B2 PdAl; MACE-MPA-0 (a learned potential that was trained on PBE), at its own relaxed structure and not DFT's; ΔH_f -0.88 eV atom⁻¹; vs measured: PdAl (phase not stated): formation enthalpy = -0.958 eV/atom
hexagonal W₅B₂₁ in No. 176; vdW-DF2; atomic volume 8.9 A^3/atom
B11 ZrAg in P4/nmm; rev-vdW-DF2; ΔH_f -0.15 eV atom⁻¹
orthorhombic Nb₂C (niobium subcarbide) in No. 62; r2SCAN0; ΔH_f -0.73 eV atom⁻¹; vs measured: Nb2C (phase not stated): formation enthalpy = -45.4 kcal/mol (298 K)
monoclinic Zn₂MoO₄(TeO₃) in No. 4; B3LYP; atomic volume 15.2 A^3/atom; vs measured: volume = 14.14 Å³/atom (293 K, diffraction)
triclinic CuWO4 in P-1; LDA (remark: in its own antiferromagnetic order); net spin moment 0.00 Bohr magnetons per atom
rhombohedral RbTbSe₂ in No. 166; r2SCAN+D4 (remark: 4f levels left out); calculated direct band gap 3.01 eV
Heusler Pd₂HfGa; revTPSS; net spin moment 0.00 Bohr magnetons per atom
zircon gadolinium vanadate; rev-vdW-DF2; calculated energy band gap 2.93 eV
hexagonal La2O3 in P-3m1; PET-MAD, Reuss's bound at 300 K, on a structure that the potential relaxed and DFT didn't; K_0 103 GPa; vs measured: bulk modulus = 102 GPa (powder, high-pressure X-ray diffraction)
aragonite calcium carbonate; LDA; ion-clamped dielectric constant 3.03; vs measured: CaCO3 (calcite, R-3c): electronic permittivity = 2.683 (in the basal plane, extrapolated from visible refractive index, refractive index dispersion)
manganese aluminum oxide spinel; revPBE; ΔH_f -2.41 eV atom⁻¹; vs measured: formation enthalpy = -2100.4 kJ/mol (cubic, 298 K)
Li2ZnGe in F-43m; r2SCAN+D4; lattice constant a 6.075 Å; vs measured: a = 6.114 Å (cubic, single crystal, 173 K, single-crystal X-ray diffraction)
cubic NiO (nickel(II) oxide) in No. 225; LDA; atomic volume 8.4 A^3/atom; vs measured: volume = 9.12 Å³/atom (diffraction)
orthorhombic MgFe₂O₄ (magnesium ferrite) in No. 74; revPBE+D3 (remark: D3 may have made this false); ΔH_f -1.72 eV atom⁻¹; vs measured: MgFe2O4 (magnesioferrite, Fd-3m): formation enthalpy = -1441.5 kJ/mol (298.15 K)
tetragonal TlGaTe₂ (thallium gallium telluride) in No. 140; revPBE; atomic volume 34.3 A^3/atom; vs measured: volume = 30.48 Å³/atom (diffraction)
Ca2Fe2O5 in Pnma; r2SCAN+D4; K_0 140 GPa
orthorhombic PrLuSe₃ in No. 63, r2SCAN+rVV10 optimized structure; HSE06 (remark: 4f levels left out); calculated direct band gap 1.57 eV
monoclinic K₂Mo₃O₁₀ (potassium trimolybdate) in No. 15; HSE06; ΔH_f -2.04 eV atom⁻¹
hexagonal copper monoselenide; PET-MAD (a learned potential that was trained on r2SCAN), at its own relaxed structure and not DFT's; atomic volume 19.9 A^3/atom; vs measured: volume = 19.31 Å³/atom (diffraction)
rock-salt rubidium bromide; r2SCAN+D4; lattice constant a 6.897 Å; vs measured: a = 6.85 Å
dolomite CaMg(CO3)2 in R-3; PBE; K_0 87 GPa; vs measured: bulk modulus = 94.8 GPa (trigonal, 298 K, adiabatic, Hill average from measured single-crystal stiffnesses, ultrasonic pulse)
hexagonal Mo₅Ge₃ in No. 193; r2SCAN+D4; lattice constant a 7.398 Å; lattice parameter c 5.099 Å
orthorhombic BaZn₂As₂; r2SCAN; cohesive energy E_coh 2.98 eV atom⁻¹
spessartine (Mn₃Al₂Si₃O₁₂); BEEF-vdW; lattice constant a 11.754 Å; vs measured: a = 11.621 Å (garnet, 298 K, X-ray diffraction)
2H-WSe2 in P63/mmc, on the r2SCAN+rVV10 structure; r2SCAN0; calculated energy band gap 2.25 eV; vs measured: band gap = 1.2 eV (indirect)
beta-silver(I) molybdate; revPBE+D3 (remark: D3 may have made this false); total (electronic + ionic) dielectric constant 10.7; vs measured: static permittivity = 8.1 (polycrystal, microwave permittivity)
defect chalcopyrite cadmium thiogallate; LAK; calculated energy band gap 2.94 eV; vs measured: band gap = 3.44 eV (single crystal, photoelectric measurements)
L12 ThRh₃; HSE06+D3; ΔH_f -0.94 eV atom⁻¹; vs measured: formation enthalpy = -321.7 kJ/mol, or -0.8335 eV/atom (cubic, 298 K)
rock-salt SrO in Fm-3m; revPBE+D3; K_0 87 GPa; vs measured: bulk modulus = 89.28 GPa (298 K, isothermal)
GaSb (gallium antimonide); RPBE; C33 67.0 GPa; C44 35.0 GPa; C66 35.0 GPa; vs measured: C44 = 43.22 GPa (zinc blende, single crystal, 296 K, ultrasound)
Heusler LiPd₂Ge in No. 225; BEEF-vdW; atomic volume 14.4 A^3/atom